When hexagonal LiO (+1.5% shear, axes [0001] and [11-20]) is calculated with GGA-PBEsol, the εs is 9.4.

We ran GGA-PBEsol on Y2Ge2O7 (P2_1/m) and found that its εs is 10.8.

When yttrium scandium indium nitride (YSc2InN4) (I-4m2) is calculated with GGA-PBEsol (remark: doubtful), the εs is 73.7.

We ran r2SCAN meta-GGA on Ba3Sr3P3ICl2 (Cm) and found that its εs is 13.9.

When potassium silver fluoride (KAgF6) (R-3m) (under 3 GPa pressure) is calculated with DFT-LDA, the εs is 5.2.

When SrCaAl2Si2O8F2 (C2) ((010)-plane biaxial strain: -0.75%) is calculated with GGA-PBEsol, the εs is 9.7.

We ran GGA-PBEsol on Mg2SiO4 (P-3m1) (-1.2% strain applied along the [1-100] axis) and found that its εs is 7.8. Measurements on unstrained Mg2SiO4 (forsterite, orthorhombic, Pnma) find a static permittivity of 6.2.

We ran GGA-PBEsol on CsKSb2SSe3 (P1) (-2.25% biaxial strain in the (001) plane, other dimensions held) and found that its εs is 15.5.

When cesium rubidium selenide (CsRbSe) (F-43m) is calculated with GGA-PBEsol, the εs is 6.5.

When potassium niobium oxide (KNbO3) (Amm2) (+1.12% shear, axes [001] and [100]) is calculated with GGA-PBEsol, the εs is 80.0. When unstrained KNbO3 (Amm2) is measured, the static permittivity is 700 (293 K, approximate value).

When MgCd4SSe4 (Imm2) is calculated with GGA-PBEsol (remark: doubtful), the εs is 10.1.

We ran GGA-PBEsol on barium calcium lead sulfide (Ba2CaPbS4) (P2/m) and found that its εs is 19.1.

We ran GGA-PBEsol on lanthanum gallium oxide (LaGaO3) (P6_3/mmc) and found that its εs is 31.8. Experimentally, LaGaO3 (Pnma) has a static permittivity of 27 (by microwave measurement, on a polycrystal).

We ran GGA-PBEsol on Li2Ba2BiAs (P-6m2) (remark: doubtful) and found that its εs is 29.2.

We ran r²SCAN+D3(BJ) on magnesium cadmium aluminum oxide (MgCdAl4O8) (F-43m) and found that its εs is 8.4.

When cesium strontium calcium hydride (Cs2SrCaH6) (Fm-3m) is calculated with GGA-PBEsol, the εs is 11.9.

When scandium indium selenide (ScInSe3) (P2_1/m) is calculated with r2SCAN meta-GGA, the εs is 11.4.

We ran r2SCAN meta-GGA on LaPbSbO6 (P312) (under 10 GPa pressure) and found that its εs is 17.2.

When Ga3BP4 (R3m) is calculated with r2SCAN meta-GGA (remark: doubtful), the εs is 11.1.

We ran r2SCAN meta-GGA on magnesium beryllium zinc sulfide (MgBe2ZnS4) (P-42m) and found that its εs is 7.7.

When Mg3BN3 (P63/mmc) (+1.5% uniaxial strain along [1-100]) is calculated with GGA-PBEsol (remark: doubtful), the εs is 9.4.

We ran r2SCAN meta-GGA on Li3NbS3Te (R3m) (-1% biaxial strain in the (0001) plane) and found that its εs is 4.3.

When Ca3BrCl5 (Amm2) is calculated with GGA-PBEsol, the εs is 10.8.

We ran GGA-PBEsol on FrAu3S2 (P-3m1) and found that its εs is 8.7.